Computed values

MgInAlF6 (F-43m) by HSE06 hybrid DFT → computed minimum direct band gap 4.84 eV
NiMn2Cl6 (P2/m) by r²SCAN+U+rVV10 (remark: the magnetic order is undecided) → net magnetic moment μ 0.89 μB/atom
SrNi$_5$SnP$_2$ (Cmcm, orthorhombic) by r2SCAN meta-GGA → formation energy from the elements -0.60 eV per atom
DyPtAuIn (P4/nmm, tetragonal) by DFT (PBE) → K$_0$ 104 GPa
CaZn2N2 (P-3m1) by the RPA on formation and cohesion (on PBE's orbitals) → RPA formation energy -0.49 eV per atom, RPA cohesive energy 3.15 eV per atom
simmonsite Na$_2$LiAlF$_6$ by r2SCAN meta-GGA → net magnetic moment μ 0.00 μB/atom
CaMnFeGe$_2$ (Cmme, orthorhombic) by r2SCAN meta-GGA → formation energy from the elements -0.40 eV per atom
KPt$_4$Ge (Cmcm, orthorhombic) by r2SCAN meta-GGA → average volume per atom 19.9 A^3/atom
RbLi2Bi (#59) by r²SCAN+rVV10 → formation energy from the elements -0.60 eV per atom
Li$_3$MnCl$_6$ (C2, monoclinic) by r²SCAN+U → average volume per atom 20.4 A^3/atom
Na$_3$Ni$_{11}$Co$_3$O$_{28}$ (P1, triclinic) by r²SCAN+rVV10 → average volume per atom 10.2 A^3/atom
CuNiTe$_2$O$_8$ (P2$_1$/c, monoclinic) by HSE06 hybrid DFT → computed bandgap energy 2.67 eV
UTa$_4$N$_5$ (R$\bar{3}$m, rhombohedral) by r2SCAN meta-GGA → mass per unit volume 15.28 g/cm3, E$_{compound}$ − E$_{competing}$ phases 117 meV/atom, cohesive energy of the solid 7.42 eV per atom, electronic density of states at the Fermi level N(E$_F$) 0.45 per eV per atom
SrTiF5 (P212121) by r2SCAN meta-GGA → computed bandgap energy 1.09 eV
GeSb$_3$AsTe$_4$ (P3m1, trigonal) by r²SCAN+rVV10 → formation energy from the elements -0.06 eV per atom
HoScS$_3$ (R32, rhombohedral) by DFT (PBEsol) (remark: 4f moments left out) → net magnetic moment μ 0.00 μB/atom
Li5MnO3 (C2/m) by DFT (PBE) → average volume per atom 9.4 A^3/atom
SnWO4 (P213) by r²SCANh → formation energy from the elements -1.96 eV per atom [lab value: SnWO4 (phase not stated): formation enthalpy -1163 kJ/mol (298 K)]
Mn$_2$Ni$_6$H (P4/mmm, tetragonal) by r2SCAN meta-GGA → mass per unit volume 8.40 g/cm3, E$_{compound}$ − E$_{competing}$ phases 0 meV/atom, cohesive energy of the solid 4.26 eV per atom, electronic density of states at the Fermi level N(E$_F$) 0.46 per eV per atom
RbCdAuS$_2$ (Pcca, orthorhombic) by DFT (PBE) → average volume per atom 29.1 A^3/atom [lab value: volume 27.03 Å³/atom (diffraction)]
Na$_2$MgGeTe$_4$ (I$\bar{4}$2m, tetragonal) by HSE06 hybrid DFT → computed minimum direct band gap 0.87 eV
LiMgVF$_7$ (Imma, orthorhombic) by r²SCAN+U → computed bandgap energy 1.48 eV
LiAuF$_2$ (P6$_3$/mmc, hexagonal) by r2SCAN meta-GGA → computed bandgap energy 1.26 eV
Lu$_2$Zr$_5$O$_{13}$ (P1, triclinic) by r2SCAN meta-GGA → average volume per atom 11.9 A^3/atom
Na3NiSbO5 (C2/m) by r2SCAN meta-GGA → mass per unit volume 4.89 g/cm3, E$_{compound}$ − E$_{competing}$ phases 17 meV/atom, cohesive energy of the solid 4.17 eV per atom
Ag3Ni2Cl10 (C2/m) by r²SCAN+U+rVV10 → net magnetic moment μ 0.00 μB/atom
TiCuAl (Cmcm, orthorhombic) by DFT (PBE) → mass per unit volume 5.21 g/cm3, cohesive energy of the solid 4.41 eV per atom, electronic density of states at the Fermi level N(E$_F$) 0.63 per eV per atom
SrSiO$_3$ (P2$_1$, monoclinic) by DFT (PBE) → computed bandgap energy 4.56 eV
Tl2HgO2 (C2221) by r²SCAN+rVV10 → E$_{compound}$ − E$_{competing}$ phases 25 meV/atom
K$_4$Ta$_3$NbO$_{12}$ (Im$\bar{3}$m, cubic) by HSE06 hybrid DFT → computed minimum direct band gap 3.39 eV
LiSrSbF$_6$ (Pmn2$_1$, orthorhombic) by r²SCAN+rVV10 → average volume per atom 14.4 A^3/atom
ZrAl$_4$C$_4$ (P$\bar{3}$m1, trigonal), spin-unpolarized by r2SCAN meta-GGA → mass per unit volume 3.86 g/cm3, cohesive energy of the solid 6.00 eV per atom, electronic density of states at the Fermi level N(E$_F$) 0.08 per eV per atom